Calculated properties

At the DFT-HSE06 level, LiPbF3 (R3c) shows a calculated energy band gap of 5.67 eV.
At the a Pourbaix diagram (r2SCAN, with tabulated energies of ions and oxides) level, InAlN2 (Pmc21) (pH: 7) shows a Pourbaix decomposition energy at pH 7 and 1.23 V of 2.89 eV per atom, a fraction of non-O, non-H atoms dissolved or released as gas at pH 7 and 1.23 V of 50 % and a volume of O-bearing solid corrosion products normalized to the volume of material consumed (pH 7, 1.23 V) of 2.2.